Computed values

We ran HSE06 on Sc3O3(AsO4) (space group R3m) and found that its volume per atom is 13.6 A^3/atom.
We ran r2SCAN on Zr8Nb7MoC16 (space group P-1) and found that its density ρ is 7.21 g/cc, its energy relative to competing phases is 16 meV/atom, its atomisation energy per atom is 7.61 eV/atom and its density of states at the Fermi level is 0.34 per eV per atom.
We ran r2SCAN on Sr8Y3Cu8Nb4SiO32 (space group P1) and found that its net spin moment is 0.00 μB/atom.
We ran HSE06 on Mg2Si5N8 (space group P21) and found that its theoretical direct gap E_g^dir is 4.02 eV.
When Ti4N (space group C2/m) is calculated with r2SCAN, the volume per atom is 14.5 A^3/atom.
When Sc6Cu2Ga (space group Immm) is calculated with r2SCAN, the theoretical energy band gap is 0.00 eV.
We ran r2SCAN on tellurium tetrafluoride (TeF4) (space group P212121) and found that its volume per atom is 15.6 A^3/atom. In experiments on it, the volume is 16.07 Å³/atom (diffraction).
When RbAlSiO4 (space group Pnma) (non-spin-polarized) is calculated with r2SCAN, the volume per atom is 15.6 A^3/atom.
When tetradymite (Bi14Te13S8) (space group R-3) is calculated with r²SCAN+rVV10, the volume per atom is 31.8 A^3/atom.
When K2Hf3Se6 (space group P-31m) is calculated with r2SCAN, the G-modulus is 24 GPa and the Young's modulus E is 61 GPa.
We ran PET-OMat, by classical dynamics on InRuO4 (space group P2/c) (temperature: 1600) and found that its mean linear thermal expansion coefficient from 300 to 1600 K by molecular dynamics with a universal interatomic potential is 11.6 ppm/°C.
We ran r²SCAN+D4 on Nb2Te (space group P4/nmm) and found that its net spin moment is 0.00 μB/atom.
When Ti2Ge (space group P-62m) is calculated with r2SCAN, the minimum anti-site pair energy is 3.89 eV.
We ran r²SCAN+rVV10 on AlTe (space group P63/mmc) and found that its density ρ is 4.09 g/cc, its energy relative to competing phases is 2 meV/atom and its atomisation energy per atom is 3.56 eV/atom.
We ran r²SCAN+rVV10 on HgCdS2 (space group I-42d) and found that its net spin moment is 0.00 μB/atom.
When a (11-20)-oriented V6MnGa surface (space group R-3m) (slab: large) is calculated with BEEF-vdW, on RPBE's structures, the CO adsorption energy (BEEF-vdW) is -2.47 eV.
When tetragonal Ruddlesden–Popper La4310 is calculated with r2SCAN (remark: the magnetic order is undecided), the maximum on-site magnetic moment is 1.27 Bohr magnetons, the magnetic polarization J is 0.05 T, the magnitude of the spin polarization at the Fermi level is 24 % and the energy of the lowest non-ferromagnetic order relative to the ferromagnetic state is -6 meV per magnetic atom.
When Na3AlP2 (space group Ibam) is calculated with HSE06, the theoretical direct gap E_g^dir is 2.41 eV.
We ran r2SCAN on In12V3TcO28 (space group Imm2) and found that its density ρ is 6.48 g/cc, its energy relative to competing phases is 69 meV/atom and its atomisation energy per atom is 4.86 eV/atom.
We ran r2SCAN on a (10-11)-oriented ZrCoGa surface (space group P-62m) and found that its E_surf is 2.03 J/m².
When La3AuO (space group Pnma) is calculated with r2SCAN, the volume per atom is 25.5 A^3/atom.
When VIn7Ga8Sb16 (space group I-42m) is calculated with r²SCAN+rVV10, the maximum on-site magnetic moment is 2.08 Bohr magnetons, the magnetic polarization J is 0.00 T and the energy of the lowest non-ferromagnetic order relative to the ferromagnetic state is -7 meV per magnetic atom.
We ran r2SCAN on the (210) surface of Ga4As3P (space group P-43m) (remark: may be polar) and found that its E_surf is 1.06 J/m².
We ran r²SCAN+rVV10 on RuZn16Sn15Sb16As16 (space group P1) and found that its compression modulus is 58 GPa.
When KMgP (space group P4/nmm) is calculated with r2SCAN, the net spin moment is 0.00 μB/atom.
When B2 YCd (space group Pm-3m) is calculated with r2SCAN, the density ρ is 6.40 g/cc, the energy relative to competing phases is -63 meV/atom, the atomisation energy per atom is 2.99 eV/atom and the density of states at the Fermi level is 0.82 per eV per atom.
When Cs2PdAs2 (space group Cmcm) is calculated with r2SCAN, the density ρ is 5.04 g/cc, the energy relative to competing phases is -79 meV/atom and the atomisation energy per atom is 2.89 eV/atom.
We ran r2SCAN on ScTaC2 (space group R-3m) and found that its compression modulus is 244 GPa.
We ran r²SCAN+rVV10 on ScAlCO (space group R-3m) and found that its density ρ is 3.59 g/cc, its energy relative to competing phases is 15 meV/atom and its atomisation energy per atom is 6.58 eV/atom.
We ran r2SCAN on huntite-type YGa3(BO3)4 (space group R32) and found that its hole polaron level depth (ε_pol − E_VBM) is 2.31 eV and its self-trapped hole (STH) binding energy is 0.857 eV.
When a (121)-oriented Ta2V3Si3 surface (space group Ibam) is calculated with r2SCAN, the E_surf is 2.52 J/m².
We ran r2SCAN on a (100)-oriented Rh13Pt3 surface (space group Amm2) and found that its E_surf is 2.46 J/m².